Y2GaN3 (P3m1, trigonal) by SCAN => theoretical energy gap 1.22 eV
KNaO (F-43m, cubic), at 10 GPa by GGA-PBEsol => theoretical energy gap 2.39 eV
ordered Pd2Ge0.5Si0.5 (P-6m2, hexagonal), on the lattice of Ru4GeSi by r2SCAN+rVV10 => theoretical energy gap 0.00 eV
HfZr2S3Se3 (P3m1) by r2SCAN+rVV10 => theoretical energy gap 0.90 eV
Y3TiO6 (P-62m, hexagonal), -1% biaxial strain in the (0001) plane by HSE03 => theoretical energy gap 0.00 eV
PtNi2 (Immm, orthorhombic), -3% uniaxial strain along [100], other dimensions held by optB86b-vdW => theoretical energy gap 0.00 eV
MgCd3S2Se2 (Cm, monoclinic), -1% biaxial strain in the (001) plane by HSE06@PBE => theoretical energy gap 1.92 eV
Li4Fe4As3Bi (P4mm), -2.4% uniaxial strain along [001] by GGA-PBE => theoretical energy gap 0.00 eV
InS (P-6m2, hexagonal), on the lattice of InSe by PBE0 => theoretical energy gap 1.68 eV; vs experiment: unstrained InS (orthorhombic, Pnnm): band gap 1.9 eV
GeCN2O (P21), +2.25% shear strain between [100] and [010] by GGA-PBEsol => theoretical energy gap 3.71 eV
ScB2N3 (Amm2, orthorhombic) by HSE => theoretical energy gap 1.16 eV
ordered SnSe0.25Te0.75 (P4/mmm, tetragonal), -3% biaxial strain in the (001) plane by HSE (remark: doubtful: the step to a band edge, which was taken from another method's bands, may not hold here) => theoretical energy gap 0.00 eV
NbW2Mo3 (C2/m), -0.8% biaxial strain in the (010) plane by r²SCAN => theoretical energy gap 0.00 eV
IrAgCd4Al2 (R3m), at 20 GPa by GGA-PBEsol => theoretical energy gap 0.00 eV
BHfN2Cl (I-4m2, tetragonal) by HSEsol => theoretical energy gap 4.08 eV
Ba2CaWS6 (I4/m, tetragonal), -3% biaxial strain in the (001) plane, other dimensions held by HSE06@PBE (remark: doubtful: the step to a band edge, which was taken from another method's bands, may not hold here) => theoretical energy gap 1.05 eV
PbSnAs2 (R3m, rhombohedral) by HSE06@PBE (remark: doubtful: the step to a band edge, which was taken from another method's bands, may not hold here) => theoretical energy gap 0.63 eV
InTe (I4/mcm, tetragonal), +1% biaxial strain in the (001) plane by GGA-PBEsol => theoretical energy gap 0.00 eV; vs experiment: unstrained InTe (tetragonal TlSe-type, I4/mcm): band gap 0.4 eV (77 K, scanning tunnelling spectroscopy)
RuNiGe2 (P2_1/m, monoclinic), +2.4% biaxial strain in the (001) plane by GGA-PBEsol => theoretical energy gap 0.00 eV
PbSi3C2Ge2 (Cm, monoclinic) by GGA-PBE => theoretical energy gap 0.00 eV
Pt2S2SeTe (Cm, monoclinic), -3% uniaxial strain along [010] by GGA-PBE => theoretical energy gap 0.00 eV
MgZnO2 (P3m1), P3m1 order with 17% unlike pairs by HSE06@PBE => theoretical energy gap 3.23 eV; vs experiment: Mg0.5Zn0.5O (alloy): band gap 4.5 eV (film, metastable solid solution)
MgCd3Zn4O8 (P3m1, trigonal) by revPBE+D3(BJ) => theoretical energy gap 0.59 eV
α-LiH2N, at 2 GPa by HSE06@PBE => theoretical energy gap 5.12 eV